Simulation summary

Formula	Space group	System	Functional	Remark	Result	observed
gahnite (zinc aluminate)	-	-	HSE06	without LO-TO splitting	highest-frequency Γ mode without LO–TO splitting 785 cm⁻¹	highest zone-centre phonon = 758 cm⁻¹ (single crystal, Raman)
Zr3SnO8	Fmm2	-	r2SCAN+rVV10	-	volume 11.3 A^3/atom	-
Ni2 Pd1 Zr2	P4/mbm, #127	-	r²SCAN	-	computed E_gap 0.00 eV	-
PbBiO2Cl	Cmcm	-	AMSET (on r2SCAN's bands)	-	electron mobility (μe) in the PD 31.8 cm²/Vs; hole drift mobility in the photodiode 3.2 cm²/Vs	-
O4 Sn1 V1	Cmmm, #65	-	HSE06 with independent particles, at long wavelengths	-	static-limit birefringence Δn(0) at the HSE06 independent-particle level 0.196; n(0) (HSE06, IPA) 2.20	-
Na2 O7 Te1 U1	Ama2, #40	temperature: 900, carriers: electrons, doping: 19	r²SCAN	-	P-wave modulus (AMSET input) 150 GPa	-
Ba2TeF2	P-3m1	wavelength: 193, thickness: 2000, diameter: 80, bias: 5, gap: HSE06, bands: semilocal	a photodiode's simulation (drift-diffusion, with HSE06's gap and AMSET on r2SCAN's bands)	-	photodiode f_3dB 0.64 GHz; QE at 193 nm 100 %; bandwidth × quantum efficiency 0.64 GHz; photocurrent density at saturation 43.5 A/cm²	-
Al1 O3 Sn1	P-31m, #162	-	r²SCAN	-	modulus of rigidity 50 GPa; E-modulus 131 GPa	-
GeSi7O16	P3121	-	HSE06, on the structure from r2SCAN, of the electrons alone, at long wavelengths	-	Δn (HSE06) 0.009; n (HSE06) 1.548	-
magnesium zirconate (MgZrO₃)	R3c, #161	-	r²SCAN	-	ρ 4.73 g cm⁻³; decomposition energy ΔEd (compound minus competing phases) 48 meV per atom; cohesive energy per atom 6.57 eV atom⁻¹	-
Dy1 Ga1 Ni2	Pna2₁, #33	-	r²SCAN	-	bulk modulus 126 GPa	-
Heusler Ni2MnSn	Fm-3m	-	r²SCAN	-	ρ 8.86 g cm⁻³; decomposition energy ΔEd (compound minus competing phases) 11 meV per atom; cohesive energy per atom 4.19 eV atom⁻¹; density of states at the Fermi level 0.50 per eV per atom	-